{"compound": "Ta4N5", "space_group": "I4/m", "method": "DFT (PBE)", "V/N [A^3/atom]": 11}
{"compound": "PtAs2", "space_group": "P-3m1", "system": "C2/m symmetry prior to optimization", "lab value": "PtAs2 (Pa-3): formation enthalpy -176 kJ/mol (give or take 0.051, at 298 K, from decomposition pressures by torsion effusion)", "method": "DFT-LDA", "remark": "doubtful: it includes the strain energy of another functional's geometry", "heat of formation [eV/atom]": -0.2}
{"compound": "Zn4Hg2SeSTe4", "space_group": "C2", "method": "PET-OMat-S (machine-learned potential)", "lowest q = 0 optical phonon frequency ν_opt (minus sign if imaginary) [1/cm]": 22.92}
{"compound": "Rb2InAlSe4", "space_group": "I-42m", "method": "DFT-LDA", "m_h* (harmonic average over directions) [m₀]": 0.553}
{"compound": "HfMoN2", "space_group": "P-6m2", "method": "DFT-LDA", "electronic density of states near the Fermi level (within about 0.2 eV) [states/eV per atom]": 0.291, "mean magnitude of the group velocity on the Fermi surface [10⁵ m/s]": 2.387}
{"compound": "WMo3Se8", "space_group": "Imm2", "system": "(010)-plane biaxial strain: +0.8%", "method": "GFN1-xTB (tight binding)", "remark": "doubtful", "m_h* (harmonic average over directions) [m₀]": 1.298}
{"compound": "RbC8", "space_group": "P6/mmm", "system": "(0001)-plane biaxial strain: -3%", "method": "DFT (PBE)", "remark": "doubtful", "electronic density of states near the Fermi level (within about 0.2 eV) [states/eV per atom]": 0.213}
{"compound": "B2 ZrRu", "space_group": "Pm-3m", "lab value": "volume 17.21 Å³/atom (diffraction)", "method": "PET-OMat-S (machine-learned potential)", "V/N [A^3/atom]": 17}
{"compound": "CuPt-ordered InGaAs2", "space_group": "R3m", "method": "DFT (PBE)", "lowest q = 0 optical phonon frequency ν_opt (minus sign if imaginary) [1/cm]": 51.11}
{"compound": "L10 NiFe", "space_group": "P4/mmm", "system": "-0.75% uniaxial strain along [001]", "lab value": "unstrained Fe0.5Ni0.5 (alloy, Fm-3m): ordered moment 2.6 μB (for Fe, neutron diffraction and magnetometry)", "method": "WC", "electronic density of states near the Fermi level (within about 0.2 eV) [states/eV per atom]": 0.653, "mean magnitude of the group velocity on the Fermi surface [10⁵ m/s]": 4.538, "spin polarization ratio near the Fermi energy [%]": -41.94, "maximum atom-resolved spin moment [μ_B]": 2.609}
{"compound": "GeSiO4", "space_group": "Pmn2_1", "system": "+1.5% [001]/[100] shear strain", "method": "DFT (PBEsol)", "electron effective mass [m₀]": 0.37}
{"compound": "La2MnCoSi2", "space_group": "P-4m2", "system": "(001)-plane biaxial strain: +1%", "method": "DFT (PBE)", "magnetization M [μB/atom]": 0.1}
{"compound": "Sr2NF", "space_group": "R-3m", "method": "PBE+D4", "V/N [A^3/atom]": 19}
{"compound": "Ru2PdNiSi2", "space_group": "P-6m2", "method": "MACE-MPA-0 (machine-learned potential)", "Hill shear modulus [GPa]": 39.34, "Young's modulus E in the Hill approximation [GPa]": 112.2, "elastic stiffness coefficient c11 [GPa]": 320.9, "elastic stiffness coefficient c12 [GPa]": 295.7, "elastic stiffness coefficient c13 [GPa]": 188.8, "elastic stiffness coefficient c33 [GPa]": 330.0}
{"compound": "NaCd", "space_group": "Pmmn", "system": "[100] axis strained uniaxially by +2.4%", "method": "WC", "V/N [A^3/atom]": 24}
{"compound": "WMoN2", "space_group": "Pmm2", "system": "+1.5% [001]/[100] shear strain", "method": "DFT (r2SCAN)", "electronic density of states near the Fermi level (within about 0.2 eV) [states/eV per atom]": 0.506}
{"compound": "YSi2NbO8", "space_group": "I-4m2", "method": "DFT (PBEsol)", "remark": "doubtful: it includes the strain energy of another functional's geometry", "heat of formation [eV/atom]": -2.9}
{"compound": "WMo3S8", "space_group": "P-6m2", "system": "+0.5% biaxial strain in the (0001) plane", "method": "optB88-vdW", "electron effective mass [m₀]": 0.63}
{"compound": "hcp Ru", "space_group": "P6_3/mmc", "system": "at a pressure of 8 GPa", "method": "DFT (PBEsol)", "electronic density of states near the Fermi level (within about 0.2 eV) [states/eV per atom]": 0.740, "mean magnitude of the group velocity on the Fermi surface [10⁵ m/s]": 7.204}
{"compound": "ScAl3O6", "space_group": "R3", "method": "DFT-LDA", "electron effective mass [m₀]": 2.47}
{"compound": "Pd", "space_group": "Fd-3m", "method": "DFT (PBEsol)", "remark": "without LO-TO splitting", "highest optical phonon frequency at Γ [1/cm]": 360}
{"compound": "BeGeCTe", "space_group": "R3m", "system": "on the lattice of BeSnCTe", "method": "rev-vdW-DF2", "average nearest-neighbor distance ⟨d_NN⟩ [Å]": 2.050, "average distance from the Ge site to its first coordination shell [Å]": 1.900}
{"compound": "B2 ScAg", "space_group": "Pm-3m", "method": "DFT (r2SCAN)", "electronic density of states near the Fermi level (within about 0.2 eV) [states/eV per atom]": 0.726, "mean magnitude of the group velocity on the Fermi surface [10⁵ m/s]": 5.158, "Hill shear modulus [GPa]": 36.66, "Young's modulus E in the Hill approximation [GPa]": 96.68, "elastic stiffness coefficient c11 [GPa]": 122.0, "elastic stiffness coefficient c12 [GPa]": 72.21}
{"compound": "MgZnCl4", "space_group": "P-4m2", "system": "[110] axis strained uniaxially by -1%", "method": "HSE06@PBE", "computed band gap [eV]": 5.6}